Simulation summary

PBE+D3(BJ) gives an isolated sheet of S2W (P63/mmc) (4-layer) an electron affinity χ of 4.0 eV. In the lab, S2W (R3m) shows an electron affinity of 3.62 eV (film, 1 layer, inverse photoemission with UPS). PET-MAD-S 1.6+D3(BJ) (machine-learned potential) predicts that ordered Rb0.5Na0.5H (P4/mmm) has an average volume per atom of 21 Å^3/atom. GGA-PBE gives TiNbC2 (P4/mmm) (remark: doubtful: it includes the strain energy of another functional's geometry) an E_mix (ref. TiC and NbC, both Fm-3m) of -25.70 meV/atom. PET-OMat-S (machine-learned potential) predicts that K3GaP2 (C2/c) has an average volume per atom of 38 Å^3/atom. GGA-PBE gives a neutral tungsten-on-aluminum antisite (W(Al)) (site 4 of 5) in ordered W0.5Mo0.5Al5 (P312) (calculated in a cell of 36 atoms) an average displacement of first-nearest-neighbor atoms away from the defect site of 0.004 Å and a max. displacement of host atoms of 0.047 Å. r2SCAN+D3(BJ) predicts that BiI2S2Sb (Pmn21) has a hole effective mass (harmonic mean over directions) of 0.646 m_e. GGA-PBE predicts that ordered Zr0.5Ti0.5O2(001) (P2/c) (7.7 Å slab) has an electron affinity χ of 3.8 eV. LDA predicts that FeB-type SiTi(001) (Pnma) (5.0 Å slab) has a D(E) averaged from about 0.2 eV below to about 0.2 eV above E_F of 1.269 states/eV per atom. PET-OMat-S (machine-learned potential) gives a neutral bismuth interstitial (Bi(i)) in BiClTe (P63mc) (biaxially strained by -1% in the (0001) plane (ordered-cell indices), supercell of 24 atoms, chemical potentials of the pure elements) (remark: doubtful: it includes the strain energy of another functional's geometry) a ΔE_f of 2.2 eV. HSE gives a substitutional copper impurity at the cadmium site (Cu(Cd)) in ordered Cd0.5Hg0.5S0.5Te0.5 (R3m) (1 in every 7 substituted) (remark: doubtful) a total magnetic moment per cell of 2.994 μB. r2SCAN+rVV10 predicts that a neutral C vacancy (site 2 of 2) in Nb4CP3 (P3m1) (48-atom cell, from the pure elements) (remark: doubtful: it includes the strain energy of another functional's geometry) has a ΔE_f of 2.1 eV. LDA gives SC16 AsGa(001) (Pa-3) (10.6 Å slab) an electron affinity χ of 4.3 eV. As measured, AsGa (F-43m) has an electron affinity of 4.07 eV (p-type). r²SCAN gives In2N3Sc(100) (Cmc21) (5.3 Å slab) a mean nearest-neighbour distance of 2.077 Å, a slab thickness between the outermost nuclei of 3.458 Å and a shortest interatomic contact of 2.067 Å. rSCAN predicts that AsIn3Sb2(010) (Imm2) (13.5 Å slab) has an ionization potential (IP) of 4.9 eV. r²SCAN gives the (0001) surface of alpha-Al2O3 (R-3c) (8.7 Å film) an electron affinity χ of 1.4 eV. In the lab, Al2O3 (phase not stated) shows an electron affinity of 1.92 eV. GGA-PBEsol predicts that the (010) surface of monoclinic HfO2 (P21/c) (5.2 Å film) (remark: doubtful: the cell's symmetry or starting geometry may have kept it from a lower structure) has a surface formation energy of 2.7 J m⁻². GGA-PBE gives B3C2Hf2Nb4 (C2) an average distance d_avg from C to the 6 nearest atoms of 2.268 Å and an average distance d_avg from B to the 6 nearest atoms of 2.305 Å. GGA-PBE gives InSb an average volume per atom of 36 Å^3/atom. As measured, it has a volume of 34.12 Å³/atom (diffraction). SevenNet-l3i5 (machine-learned potential) gives ordered CoSi0.25Ge0.75 (Cm) a ΔE_f of -0.3 eV/atom. GGA-PBE gives the (10-10) surface of Ba2TiNbS6 (P-3m1) (5.8 Å film) a computed bandgap energy of 0.0 eV. PET-MAD-S 1.6 (machine-learned potential) gives a neutral missing hafnium atom (V(Hf)) (site 1 of 2) in a sheet of ordered HfTe1.5S1.5 (pure-element reservoirs, 32-atom supercell) a ΔE_f of 4.9 eV. r²SCAN predicts that the (010) surface of Ta2Nb2CN3 (C2/m) (6.0 Å film) (remark: doubtful: it includes the strain energy of another functional's geometry) has a surface formation energy of 2.9 J m⁻². vdW-DF gives a neutral S vacancy (site 1 of 3) in NbWS3Se (P3m1) (24-atom cell, from the pure elements) (remark: doubtful: it includes the strain energy of another functional's geometry) a ΔE_f of 3.1 eV. PET-OMAD-S (machine-learned potential) gives Al4MoRu (Cmmm) a ΔE_f of -0.4 eV/atom.